First-principles data

| Formula | Space group | Functional | Remark | Volume [Å³ per atom] | expt. |
|---|---|---|---|---|---|
| Ga2Al2PSb2As | Pmm2 | HSE06 | - | 25.2 | - |
| Zn4Cu3Ag | R-3m | PBEsol | - | 13.1 | - |
| CdTiTeO6 | P312 | HSE06 | - | 12.4 | - |
| BeO2 | Pa-3 | PBEsol | - | 6.5 | - |
| NbRhAl2 | P4/mmm | r2SCAN+D3(BJ)-ATM | - | 14.8 | - |
| ScAg3Zn2 | P63/mmc | r2SCAN | - | 17.2 | - |
| Li6VSbO8 | P2 | PBEsol | - | 8.9 | - |
| TiWRu3Co2Ni | I212121 | PBEsol | - | 12.6 | - |
| Ti3Mo5 | C2/m | SevenNet-l3i5 (machine-learned potential) | - | 15.9 | - |
| Fe2PtPdNi2 | P4/mmm | EAM (force field) | doubtful: it relaxed to a cell whose proportions differ from the given one's by over 8% | 12.2 | - |
| Ta2Mo4RuIr | Pmmm | PET-OMat-S (machine-learned potential) | - | 16.1 | - |
| Zr3TiCo4Ge4 | Cm | r2SCAN+rVV10 | - | 15.1 | - |
| Ba2Se3 | P-1 | PBEsol | - | 33.0 | - |
| BeZn3Te4 | I-42m | HSE06 | - | 27.2 | - |
| Pd3NiZn2 | Cmmm | r2SCAN | doubtful | 13.5 | - |
| Ba3NiRu2Ir3As6 | F222 | r2SCAN | - | 21.3 | - |
| Co2Zr2TiGe4 | Cm | r2SCAN | - | 15.7 | - |
| Zr2Ir2SiGe | Pmn21 | rev-vdW-DF2 | - | 16.5 | - |
| Ca2PbI6 | P-31m | rVV10 | - | 41.0 | - |
| WMoCr | P4/nmm | MACE-MPA-0 (machine-learned potential) | - | 14.6 | - |
| Li3Ca3Zn5Sn | Imm2 | r2SCAN | - | 21.0 | - |
| HfAg | P4/nmm | PBEsol | - | 18.8 | - |
| zinc-blende CdS | F-43m | TM | - | 25.2 | volume 24.81 Å³/atom (diffraction) |
| TiIn3 | I4/mmm | PBEsol | - | 20.5 | - |